Simulation summary

crystal, space group, system, experiment, functional, remark, result
Pb2S2SeZn, C2/c, in the unit cell of Pb2SnSeS2, -, GGA-PBEsol, doubtful: the gap is so narrow that the bands may be crossed or inverted, calculated smallest direct gap 0.401 eV
BiS12Sb5Sc2, P1, -, -, DFT-LDA, -, energy of mixing from ScBi3S6 and ScSb3S6 in the R-3 structure 1.221 meV/atom
InGaZnO4 (indium gallium zinc oxide), R3m, under biaxial strain of -1% in the (11-20) plane, unstrained InGaZnO4 (R-3m): band gap = 3.5 eV (single crystal), HSE, -, calculated band gap 3.0 eV
CaSn2Te3, P-3m1, -, -, rev-vdW-DF2, -, hole mass (harmonic mean over directions) 0.140 m_e
InTa3, Pm-3n, pressurized to 6 GPa, -, MACE-MPA-0 (machine-learned potential), -, lowest optical phonon at the zone centre (negative if imaginary) 24.62 cm⁻¹
GeNi7, Fm-3m, under biaxial strain of +2.4% in the (001) plane, -, GGA-PBEsol, -, "density of states within about 0.2 eV of the Fermi level 1.327 states/eV per atom; spin polarisation near the Fermi level -62.20 %; largest spin moment on one atom 0.568 μB; energy relative to the unstrained cell 8.210 meV/atom; mean in-plane stress, positive in tension 4.775 GPa"
BiCdPSi, I212121, -, -, GGA-PBEsol, -, volume 26 Å³/atom
β-MoGe2, I4/mmm, -, -, MACE-MPA-0 (machine-learned potential), -, formation energy -0.1 eV/atom
InNi2PdSb, P3m1, -, -, GGA-PBEsol, without LO-TO splitting, highest zone-center phonon 275 cm-1
ordered ZnS0.2Se0.8, R3m, -, "ZnS0.2Se0.8 (P63mc): band gap = 2.84 eV (nanostructure, UV-vis absorption edge)", HSE, -, calculated smallest direct gap 2.470 eV
Co2AuCu, P4/mmm, -, -, HSE, -, transverse speed of sound in a polycrystal 1.882 km/s; elastic Debye temperature 263.7 K
YMn2Hg, R3m, -, -, PBEsol+SOC, "doubtful: a missing or small moment may come from starting with too little spin, or none", magnetic moment 0.0 μB/atom
ordered Hf0.5Ti0.5Ru, Fm-3m, under biaxial strain of +2.4% in the (001) plane, -, r²SCAN, -, density 10.95 g/cm³; mean distance to the nearest neighbour 2.764 Å; shortest distance from Hf to its first shell of neighbours 2.764 Å; longest distance from Hf to its first shell of neighbours 2.764 Å; strain normal to the (001) plane -1.155 %
IrPtCu2, P4mm, -, -, PET-OMat-S (machine-learned potential), -, elastic constant C44 109.3 GPa; Poisson's ratio (Hill average) 0.314; longitudinal speed of sound in a polycrystal 4.477 km/s; transverse speed of sound in a polycrystal 2.330 km/s; elastic Debye temperature 325.8 K
Cl2Sr2Te, P-3m1, -, -, GGA-PBEsol, -, electron effective mass 0.50 m_e
CuTi3Zn2, P4/mmm, -, -, r²SCAN, without LO-TO splitting, highest zone-center phonon 253 cm-1